Task: estimate the GW (G0W0@r²SCAN) result for LaSeF (R-3m) (on the lattice of LaSF).
Answer: computed bandgap energy 3.5 eV
When unstrained LaSeF (P4/nmm) is measured, the band gap is 2.2 eV.

Task: estimate the AM05 result for NaPbSb (P63mc).
Answer: computed bandgap energy 0.0 eV

Q: What does r2SCAN give for CdGa4Bi4Te (R3m) (-1.5% biaxial strain in the (11-20) plane)?
A: The elastic strain energy is 3.810 meV atom⁻¹ and the average in-plane stress (tensile positive) is -1.270 GPa.

Task: estimate the optPBE-vdW result for Ti2CuGe (P4/mmm) (+0.5% biaxial strain in the (001) plane).
Answer: average volume per atom 15 Å3/atom

Task: estimate the LDA result for Cd2Hg2SSe3 (P3m1).
Answer: lowest Γ-point phonon frequency excluding acoustic modes (imaginary reported as negative) 20.44 cm-1

Task: estimate the rev-vdW-DF2 result for CsSn2F5 (I4/mmm).
Answer: ΔE_f -2.5 eV per atom

Task: estimate the PBEsol result for LiNbO2 (R3m).
Answer: average volume per atom 10 Å3/atom
Experimentally, LiNbO2 (P63/mmc) has a volume of 9.66 Å³/atom (diffraction).

Q: What does AM05 give for SrCaS2 (R-3m)?
A: The ΔE_f is -2.3 eV per atom.